Crystal  Symmetry  Case  experimental value  Method  Remark  Result
hexagonal Mo₂ReSe₂Te₄  P6̄m2, #187  -  -  DFT (r2SCAN)  doubtful: it includes the strain energy of another functional's geometry  heat of formation -0.24 eV per atom
orthorhombic Bi₂PbK₂  Ibam, #72  -  -  PET-MAD-S 1.6 (machine-learned potential)  -  heat of formation -0.34 eV per atom
monoclinic InLuSb₂O₈  Cm, #8  -  -  r2SCAN+D3(BJ)-ATM  -  average ε_∞ 3.633; n_avg (long-wavelength limit, mean over directions) 1.906
rock-salt TiC  Fm-3m  -  volume 10.13 Å³/atom (diffraction)  MACE-MPA-0 (machine-learned potential)  -  mean atomic volume 10.2 Å³ per atom
R-Nb₂O₅  -  uniaxial [010] strain of +2%  unstrained Nb2O5 (orthorhombic, Pbam): band gap 3.5 eV  evGW@r2SCAN  -  theoretical lowest direct band-gap energy E_dir 5.163 eV
monoclinic Ag₂La₂O₅  C2/m, #12  -4.5% isotropic strain within the (100) plane  -  SevenNet-l3i5 (machine-learned potential)  -  lowest zone-centre optic mode frequency (negative when imaginary) 63.56 cm⁻¹
hexagonal AgYAs  P6̄m2, #187  -  -  hybrid DFT (HSE06)  -  theoretical band gap E_g 0.00 eV
hexagonal CrP₂  P6̄m2, #187  -  -  DFT (r2SCAN)  -  lowest zone-centre optic mode frequency (negative when imaginary) 308.0 cm⁻¹